First-principles data

Calculations on monoclinic CoAuInSb in P2/m (Pm order with 67% unlike pairs) with PBEsol yield a volume per atom of 19.3 Å3/atom. With HSE06, we obtain for monoclinic CaMg2S3 in C2/m a volume per atom of 19.4 Å3/atom. Calculations on trigonal MgPd3Cu2 in P-3m1 with LDA yield a volume per atom of 13.2 Å3/atom. With PBEsol, we obtain for monoclinic Ta2O5 in C2/m (-1.5% biaxial strain in the (010) plane) a volume per atom of 17.6 Å3/atom. Experimentally, unstrained Ta2O5 (Pmmm) has a volume of 12.73 Å³/atom (diffraction). With PBEsol, we obtain for Ti5Pt in Cmmm (+3% uniaxial strain along [010]) a volume per atom of 16.0 Å3/atom. With r2SCAN, we obtain for tetragonal CsCuBr3 in I4/mmm a volume per atom of 30.9 Å3/atom. Experiment gives CsCuBr3 (C2221) a volume of 30.98 Å³/atom (diffraction). Calculations on trigonal CaBiPO6 in P312 with r2SCAN yield a volume per atom of 12.4 Å3/atom. With PET-OMat-S (machine-learned potential), we obtain for tetragonal Pd2Co3Pt2Ni in I-4m2 (-1.5% biaxial strain in the (100) plane) a volume per atom of 13.1 Å3/atom.